Calculated properties

Within HSE06, a neutral vacant Mg site (Va_{Mg}) (site 2 of 3) in Pt3Mg5 [P-1] (32-atom host supercell) is found to have a density of states within about 0.4 eV of the Fermi level of 0.289 states/eV per atom.
RuKO3 [P2_1/c] was studied in N12-SX, where its largest spin moment on one atom equals 0.634 μB.
Within MGGAC, Ca3TeC3 [P-6m2] is found to have an onset of strong absorption (10 per μm) of 2.466 eV, a reflectance at 589 nm of 21.74 %, a refractive index at 589 nm of 2.747, an extinction coefficient at 589 nm of 0.003, a refractive index at 193 nm of 2.310 and an extinction coefficient at 193 nm of 1.338.
An Au dopant on a Cd site (Au_{Cd}) in CdSiP2 chalcopyrite (on 1 of 10 sublattice sites) was studied in HSE06, where its calculated widest gap near the Fermi level equals 1.344 eV and its calculated gap between filled and empty levels equals 0.000 eV. In the lab, undoped CdSiP2 (I-42d) shows a band gap of 2.2 eV.
AlMn [Pm-3m] was studied in HSE06, where its density of states within about 0.4 eV of the Fermi level equals 0.331 states/eV per atom, its spin polarisation near the Fermi level equals -55.67 % and its largest spin moment on one atom equals 3.915 μB. As measured, AlMn (τ, P4/mmm) has an ordered moment of 1.94 μB (for Mn).
Within PBEsol, Ga4HgP4Se [R3m] is found to have an elastic Debye temperature of 330.1 K.
HfMnAs2 [P-3m1] was studied in PBEsol+DMFT, where its largest lasting moment of a d shell in the paramagnet equals 3.706 μB and its largest instantaneous moment of a d shell equals 3.838 μB.
Within PET-OMAD-S (machine-learned potential), Pb2HgHf6 [P-62m] (remark: doubtful: it relaxed to a cell whose proportions differ from the given one's by over 8%) is found to have a volume of 22 Å³ per atom.
Within HSE06, a neutral vacant In site (Va_{In}) (next to 3 As and 1 Sb) in AlIn3As3Sb [Pmm2] (32-atom host supercell) is found to have a calculated widest gap near the Fermi level of 0.247 eV and a calculated gap between filled and empty levels of 0.000 eV.
Within MS-B86bl, a neutral Ni interstitial in Ni5Ge3 [P63/mcm] (32-atom cell, Ni-rich) (remark: doubtful: it includes the strain energy of another functional's geometry) is found to have a formation energy of -0.2 eV.
Ba3MgO [Pm-3m] was studied in HSE06, where its bulk modulus equals 27 GPa.
A neutral vacant Pt site (Va_{Pt}) in Ni2PtCo3Fe4 [Amm2] (50-atom host supercell) was studied in PBEsol, where its density of states within about 0.4 eV of the Fermi level equals 1.117 states/eV per atom, its spin polarisation near the Fermi level equals -32.33 %, its net spin moment of the cell equals 83.5 μB and its largest spin moment on one atom equals 2.748 μB.
Within TASK, AlCuAuMn [F-43m] is found to have a density of states within about 0.2 eV of the Fermi level of 0.307 states/eV per atom, a mean Fermi velocity of 8.939 10⁵ m/s, a spin polarisation near the Fermi level of -27.17 % and a largest spin moment on one atom of 4.112 μB.
Within HSE06+D3(BJ), a 2D slab of HgCdTe2 [P2_1/c] (number of layers: 2) is found to have a calculated band gap of 1.5 eV.
Within PBEsol, Sn2SrSe3 [P-3m1] is found to have a calculated widest gap near the Fermi level of 0.291 eV and a calculated gap between filled and empty levels of 0.291 eV.
Within HSE06, a neutral Au-on-La antisite in LaAuS2 [Pmma] (32-atom cell) is found to have a calculated widest gap near the Fermi level of 1.324 eV and a calculated gap between filled and empty levels of 0.021 eV.